First-principles data

Formula & Space group & System & experimental value & Method & Remark & Result \\
\hline
tetragonal Al2NiCo & P4/mmm, no. 123 & (110) facet, t_film = 4.0 Å & - & r²SCAN & - & work function Φ 4.80 eV \\
GaB2N2As & Cm & (010) surface, 4.5 Å film & - & PBE+D3(BJ) & doubtful: it includes the strain energy of another functional's geometry & surface energy 0.97 J m⁻² \\
monoclinic Ag4SeTe & Pc, no. 7 & (010) facet, t_film = 4.3 Å & - & r²SCAN & - & calculated Eg^dir 1.654 eV \\
Rb3NaH4 & Pm-3m & - & - & LDA (VWN) & doubtful: it includes the strain energy of another functional's geometry & enthalpy of mixing ΔH_mix from the Fm-3m end members NaH and RbH 64.04 meV atom⁻¹ \\
AlN & Fm-3m & (001) surface, 10.1 Å film & AlN (F-43m): smallest direct gap 5.93 eV (film, spectroscopic ellipsometry) & HSE06+D3(BJ) & - & calculated Eg^dir 4.342 eV \\
hexagonal Mn3Ga & P63/mmc & (0001) surface, 6.3 Å film & - & GGA-PBEsol & not the ground state; doubtful: it includes the strain energy of another functional's geometry & surface energy 2.10 J m⁻² \\
FeAl2O4 & Fd-3m & Au substituting for Fe, 1 in 4 & - & r²SCAN & - & net magnetic moment of the simulation cell (spin only) 3.976 μB; maximum local spin moment 3.491 μB \\
tetragonal AgTi & P4/nmm, no. 129 & neutral silver vacancy, 32 atoms/cell & - & LDA & - & average outward breathing displacement of the defect's nearest neighbours -0.032 Å; largest displacement of a host atom 0.047 Å \\
monoclinic Al3YN4 & C2/m, no. 12 & - & - & MACE-MPA-0 (machine-learned potential) & - & atomic volume 10.6 Å3/atom \\
orthorhombic hafnium zirconate & Pmmn, no. 59 & (010) facet, t_film = 3.6 Å & - & GGA-PBEsol & - & ionisation energy 6.14 eV \\
cubic strontium dichloride & - & neutral hydrogen at an interstitial site, 24 atoms/cell & - & r²SCAN & doubtful & maximum local spin moment 0.828 μB \\
tetragonal zirconium(IV) oxide & P4_2/nmc, no. 137 & phosphorus atom occupying an oxygen lattice site, 1 in every 16 substituted & - & GGA-PBE & doubtful & net magnetic moment of the simulation cell (spin only) 1 μB; maximum local spin moment 0.491 μB \\
scheelite-type silver(I) perrhenate & - & (001) facet, t_film = 11.6 Å & - & HSEsol & - & calculated VBM–CBM gap 3.85 eV \\
trigonal AlGa2P3 & P3m1, no. 156 & - & - & MACE-MPA-0 (machine-learned potential) & - & atomic volume 20.9 Å3/atom \\
AgGaSeTe & Cm & (010) surface, 4.0 Å film & - & PET-OMAD-S (machine-learned potential) & doubtful: the cells may differ in a second way, such as a distortion that only some of them made, so their differences needn't come from the stated change & surface energy 0.34 J m⁻² \\
tetragonal AgTeSe2 & I4/mmm, no. 139 & - & - & WC & - & N(E) within ~0.4 eV of EF 0.464 states/eV per atom \\
YScInN3 & Imm2 & - & - & r²SCAN & - & me* 0.42 m_0 \\
monoclinic GeSiN2O & Cc, no. 9 & - & - & GGA-PBEsol & - & ΔHf -1.14 eV/atom \\
rhombohedral germanium(II) iodide & R-3m, no. 166 & freestanding sheet, 1L & - & rev-vdW-DF2 & - & conduction band minimum below the vacuum level 3.90 eV \\
rhombohedral Mo2WNb2 & R-3m, no. 166 & (0001) facet, t_film = 9.2 Å & - & PET-MAD-S 1.6 (machine-learned potential) & - & surface energy 3.24 J m⁻² \\
hexagonal Rh6MgAs4 & P-6m2, no. 187 & platinum atom occupying a rhodium lattice site (4-fold site), 1 in every 18 substituted & - & GGA-PBEsol & - & lattice parameter a 7.278 Å; lattice parameter c 3.604 Å; doped-site bond distance d_avg, averaged over the 4 nearest neighbours 2.538 Å; lattice volume change on a per-atom basis 0.525 % \\
trigonal VZrHfSe6 & P3m1, no. 156 & freestanding sheet, 2 ML & - & PBE+D3(BJ) & - & magnetic moment 0.21 μ_B/atom \\
zinc-blende magnesium selenide & F-43m, no. 216 & (110) facet, t_film = 10.5 Å & - & r²SCAN & - & conduction band minimum below the vacuum level 3.07 eV \\
C15 Cu2Mg & - & neutral copper vacancy, 24 atoms/cell & - & vdW-DF2 & - & N(E) within ~0.4 eV of EF 0.352 states/eV per atom \\